Ge1 Hf2 O8 Si1 in I-4 by GGA-PBE → mean atomic volume 10.2 Å³/atom
C2 Mo1 Si1 in P-4m2, (001)-plane biaxial strain: +1% by GGA-PBE → mean atomic volume 12.0 Å³/atom
Bi1 Li2 S4 Y1 in C2/m by vdW-DF → mean atomic volume 22.2 Å³/atom
Ba1 O6 Sr1 Ti1 Zr1 in F-43m by GGA-PBEsol → mean atomic volume 13.2 Å³/atom
Hf1 O4 V1 in Cmmm, (001)-plane biaxial strain: -1.5% by CHGNet 0.3.0 (machine-learned potential) → mean atomic volume 11.3 Å³/atom
Mo4 S5 Se3 in P3m1, (0001)-plane biaxial strain: +1% by PET-MAD-S 1.6+D3(BJ) (machine-learned potential) → mean atomic volume 19.1 Å³/atom
Ag3 Cu3 Sn2 in Pmm2, (001)-plane biaxial strain: +2% by LDA → mean atomic volume 15.8 Å³/atom
Ge1 S1 Se1 in C2/m by PET-MAD-S 1.6+D3(BJ) (machine-learned potential) → mean atomic volume 21.2 Å³/atom
W2MoO9 in P-3m1 by GGA-PBEsol → mean atomic volume 13.7 Å³/atom
Ge3 Pt2 in Pnma, under uniaxial strain of +0.8% in the [001] direction by GGA-PBEsol → mean atomic volume 17.3 Å³/atom
Cu2 O1 in Pn-3m, (001)-plane biaxial strain: -0.75% by BLYP → mean atomic volume 13.8 Å³/atom [measured: unstrained Cu2 O1 (Pn-3m): volume = 12.96 Å³/atom (diffraction)]
ZnGeAl in P4mm by SevenNet-0 (machine-learned potential) (remark: doubtful: it relaxed to a cell whose proportions differ from the given one's by over 8%) → mean atomic volume 18.6 Å³/atom
As3 Co4 Li4 P1 in Amm2 by GGA-PBEsol → mean atomic volume 13.5 Å³/atom
InGaPAs in P3m1, at 4 GPa by PET-OMAD-S (machine-learned potential) → mean atomic volume 22.7 Å³/atom
Hf2 N5 Nb2 Zr1 in Immm, (001)-plane biaxial strain: +2.25% by GGA-PBEsol → mean atomic volume 11.4 Å³/atom
Pt1 Si1 V1 in F-43m by GGA-PBEsol → mean atomic volume 15.9 Å³/atom
Cd1 Co1 O4 Zn2 in Pm by GGA-PBE → mean atomic volume 13.3 Å³/atom
Mn1 P2 V1 in P-3m1 by PET-OMat-S (machine-learned potential) → mean atomic volume 12.8 Å³/atom
Co3 Cu4 in R-3m, (0001)-plane biaxial strain: +2% by GGA-PBEsol → mean atomic volume 11.2 Å³/atom
Hf1 Te8 Ti2 Zr1 in P2/m by optB88-vdW → mean atomic volume 30.0 Å³/atom
C1 Hf1 Ru1 in P-62m by PET-MAD-S 1.6 (machine-learned potential) → mean atomic volume 12.4 Å³/atom
Fe2 La1 O6 Sr1 in R32 by PET-OMat-S (machine-learned potential) → mean atomic volume 12.1 Å³/atom
Mg1 O2 Zn1 in Pmc2_1 by PET-MAD-S 1.6 (machine-learned potential) → mean atomic volume 11.8 Å³/atom
Al1 C2 V1 in R3m by PET-MAD-S 1.6 (machine-learned potential) → mean atomic volume 11.8 Å³/atom